Simulation summary

Compound; Space group; Case; experimental value; Method; Remark; Magnetic moment [μB/atom]
MnFe4Ni15; P4/mmm; -; -; r2SCAN meta-GGA; -; 1.33
tetragonal Cr1 N4 Ti4; I4/m; +1.2% biaxial strain in the (001) plane; -; HSE06 hybrid DFT; -; 0.28
cubic Ba2 Mn1 Nb1 O6; Fm-3m; -; -; r2SCAN meta-GGA; not the ground state; 0.40
tetragonal Cl2 Fe2 O4 Pb3; I4/mmm; -; -; HSE06 hybrid DFT; -; 0.73
orthorhombic Cr2 N5 Nb2 V1; Imm2; -; -; HSE06 hybrid DFT; -; 0.57
orthorhombic Al1 O3 Ti1; Pnma; -; -; optB88-vdW; -; 0.20
hexagonal Ni7 Pt1; P-6m2; -; -; GGA-PBEsol; -; 0.60
orthorhombic Co1 Cu1 Ru1 Ti1; Pmmm; -; -; GGA-PBEsol; -; 0.33
rhombohedral Li1 O6 Pb2 Ru1; R3; -; -; DFT-LDA; -; 0.00
tetragonal Cu2 Gd1 P2; I4/mmm; -; -; r2SCAN meta-GGA; -; 1.40
double perovskite La2FeCoO6; R-3; -2.25% uniaxial strain along [0001]; -; GGA-PBEsol; -; 0.50
tetragonal Ag2 Cu1 Fe1 O8 P2; P-4; +3% uniaxial strain along [001]; -; GGA-PBEsol; -; 0.36
hexagonal Ge1 Ni6 Zn1; P-6m2; on the lattice of Ni6ZnSn; -; r2SCAN meta-GGA; -; 0.24
tetragonal Fe1 Ni1; P4_2/mmc; started as P42/mmc; Fe0.5Ni0.5 (alloy, Fm-3m): saturation moment per atom = 1.69 μB (experimental value quoted from Swartzendruber et al.); HISS; -; 1.88
orthorhombic Co1 Pt1 Rh1 Ta1; Pmmm; -1% uniaxial strain along [001]; -; r2SCAN meta-GGA; -; 0.23
tetragonal Al2 Co1 Cu2; I4/mmm; -; -; MS-PBEl; -; 0.10
monoclinic Co1 Fe2 Mn3; P2/m; at 12 GPa; -; AM05; -; 0.00
tetragonal Al3 Mn2 Ni1; P4/mmm; -; -; r2SCAN meta-GGA; -; 0.90
MoCo4Pt; F-43m; +2% biaxial strain in the (001) plane; -; GGA-PBEsol; -; 0.56
rhombohedral Cl6 Mn1 Ti1; R-3; -; -; PBEsol+SOC; -; 0.62
monoclinic Ni5 Sn1; C2/m; spins alternating (010) planes; -; BEEF-vdW; -; 0.00
CmS2; P21/m; -1.6% uniaxial strain along [001]; -; GGA-PBEsol; -; 0.00
orthorhombic Ba1 Co1 O2; Cmme; +0.75% biaxial strain in the (010) plane; -; GGA-PBEsol; -; 0.00
orthorhombic B4 Co1 Pd7; Amm2; -; -; v2-sregTM; -; 0.08
monoclinic C1 Fe2 Sc2 Sn2; C2/m; spins alternating (010) planes; -; GGA-PBEsol; -; 0.00
orthorhombic C2 Pt1 Tb1; Amm2; +2% uniaxial strain along [100]; -; HSE06 hybrid DFT; -; 1.53
tetragonal Co1 Ir3; I4/mmm; -2% uniaxial strain along [001]; -; HSE12s; -; 0.73
monoclinic Cr1 I6 Mn2; C2/m; +1% biaxial strain in the (001) plane; -; BEEF-vdW; -; 1.56
orthorhombic Fe2 Ni3 Pt2; Cmmm; +1% uniaxial strain along [100], other dimensions held; -; BEEF-vdW; -; 1.14
tetragonal Cr1 Fe6 Ni7; P4/mmm; at 1.5 GPa; -; GGA-PBEsol; -; 1.34
rhombohedral N2 Ru1 V1 Zr1; R3m; -; -; r2SCAN meta-GGA; -; 0.43
trigonal S4 Se2 Ti1 V2; P3m1; -; -; HSE06 hybrid DFT; -; 0.23